| crystal | symmetry | system | experimental value | functional | remark | result |
|---|---|---|---|---|---|---|
| Nb3ReS8 | R3m | - | - | PBE+D3(BJ) | - | calculated density 5.581 g/cm³; nearest-neighbor distance averaged over all atoms 2.414 Å; lattice parameter a 6.497 Å; lattice parameter c 17.61 Å; mean bond length between the Re site and its 6 nearest neighbours 2.402 Å |
| Ru2HgSi | P4/mmm | uniaxial [110] strain of -2.4% | - | DFT (PBE) | - | electronic density of states near the Fermi level (within about 0.2 eV) 1.072 states/eV per atom; avg. Fermi velocity vF 3.165 10⁵ m/s |
| GeSc2SeTe3 | Imm2 | - | - | DFT (PBE) | - | lattice parameter a 5.812 Å; b 5.890 Å; lattice parameter c 11.50 Å; calculated density 5.267 g/cm³; nearest-neighbor distance averaged over all atoms 2.783 Å; shortest Se–X distance (X in the first shell) 2.582 Å |
| TiTaO4 | P-4m2 | - | - | DFT (PBE) | doubtful: it includes the strain energy of another functional's geometry | ΔHf -2.70 eV/atom |
| CoAuInBi | Pmn21 | +1.5% shear strain between [001] and [010] | - | PET-OMAD-S (machine-learned potential) | - | elastic strain energy 0.401 meV/atom; shear stress 0.418 GPa |
| Ag3Sb | Pmm2 | - | volume 18.93 Å³/atom (diffraction) | DFT (PBE) | - | average volume per atom 20.1 A^3/atom |
| MnFeCo3Ni3 | P4mm | using the MnFePd3Ni3 cell parameters | - | DFT (PBE) | - | nearest-neighbor distance averaged over all atoms 2.611 Å; mean bond length between the Co site and its 12 nearest neighbours 2.639 Å |
| Ta2CN | Pmma | - | - | DFT (PBE) | - | ΔHf -0.78 eV/atom |
| ordered Ge0.25Si0.75O2 | C2/m | - | - | RPBE+D3 | - | calculated minimum direct band gap 3.968 eV |
| ordered In0.25Ga0.25Al0.5N | P3m1 | - | - | PET-OMAD-S (machine-learned potential) | - | ΔHf -0.82 eV/atom |
| ordered Mg0.5Cd0.25Zn0.25O | Pm | - | - | DFT (r2SCAN) | - | calculated minimum direct band gap 1.693 eV |
| KBiZr2O6 | Pmm2 | - | - | PBE0@PBE | - | calculated minimum direct band gap 5.552 eV |
| BaSc2HfO6 | P4/mmm | - | - | MACE-MPA-0 (machine-learned potential) | - | lowest Γ-point phonon frequency excluding acoustic modes (imaginary reported as negative) -252.0 cm^-1 |
| ordered TaW0.5Mo0.5S4 | Pmm2 | (010)-plane biaxial strain: -3% | - | r²SCAN+D3(BJ) | - | average volume per atom 17.7 A^3/atom |
| Na2F3 | R-3c | - | - | DFT (PBEsol) | - | calculated density 2.421 g/cm³; nearest-neighbor distance averaged over all atoms 2.254 Å; lattice parameter a 5.957 Å; lattice parameter c 13.79 Å; mean bond length between the Na site and its 6 nearest neighbours 2.287 Å |
| ordered Sn0.5Ge0.5O2 | Cmmm | sheared by +0.75% between the [010] and [001] axes | - | rigid-ion Morse (force field) | - | lowest Γ-point phonon frequency excluding acoustic modes (imaginary reported as negative) 165.9 cm^-1 |
| titanium trichloride (TiCl3) | - | two-dimensional (2D) nanosheet, using the AlCl3 cell parameters | - | DFT (r2SCAN) | - | conduction band minimum below the vacuum level 5.13 eV |
| CuPt-ordered Ga2PAs | R3m | -2% uniaxial strain along [11-20] | - | DFT (PBE) | - | elastic strain energy 3.506 meV/atom; uniaxial stress σ (positive in tension) -2.461 GPa |
| ordered Sn0.125Ge0.125Si0.75 | Pm | uniaxial [010] strain of +1.5% | - | BLYP | - | calculated band gap 0.46 eV |
| CaB2SnO6 | R-3 | - | - | DFT (PBE) | without LO-TO splitting | ω_max(Γ) 1195 cm^-1 |
| ordered Ge1.5Si1.5N4 | Pm | sheared by +3% between the [100] and [010] axes | - | PBE0@PBE | - | calculated minimum direct band gap 5.627 eV |
| ordered W0.25Mo0.75S2 | P-6m2 | - | - | rev-vdW-DF2 | - | orientationally averaged effective hole mass (harmonic average) 0.789 m0; Hill-averaged shear modulus GH 41.39 GPa; Hill-averaged Young's modulus 100.4 GPa; C11 228.7 GPa; C12 55.29 GPa |
| Mo2CSi | R-3m | - | - | PET-OMat-S (machine-learned potential) | - | average volume per atom 12.9 A^3/atom |
| GeSi5N8 | I-4 | +2% biaxial strain in the (110) plane | - | GFN1-xTB (tight binding) | - | calculated band gap 3.24 eV |